Hf2S (P63/mmc): calculated and measured properties

### Lattice constant c
| source | value | notes |
|---|---|---|
| expt. | 11.79 Å | anti-2Ha-NbS2 type |
| expt. | 11.851 Å | powder, X-ray diffraction |
| expt. | 11.788 Å | hexagonal |
| DFT-PBE | 11.8 Å | calculated |
| DFT-r2SCAN | 11.74 Å | calculated |
| DFT-PBEsol | 11.67 Å | calculated |

### Lattice constant a
| source | value | notes |
|---|---|---|
| expt. | 3.377 Å | powder, X-ray diffraction |
| DFT-r2SCAN | 3.382 Å | calculated |
| DFT-PBE | 3.383 Å | calculated |
| DFT-PBEsol | 3.345 Å | calculated |

### Density
| source | value | notes |
|---|---|---|
| expt. | 11 g/cm³ | x-ray |
| DFT-PBEsol | 11.39 g/cm³ | calculated |
| r2SCAN+rVV10 | 11.22 g/cm³ | calculated |
| rev-vdW-DF2 | 11.39 g/cm³ | calculated |
| HSE06+D3 | 11.75 g/cm³ | calculated |
| r2SCAN+D4 | 11.17 g/cm³ | calculated |
| optB86b-vdW | 11.24 g/cm³ | calculated |
| DFT-PBE | 11.02 g/cm³ | calculated |
| DFT-r2SCAN | 11.11 g/cm³ | calculated |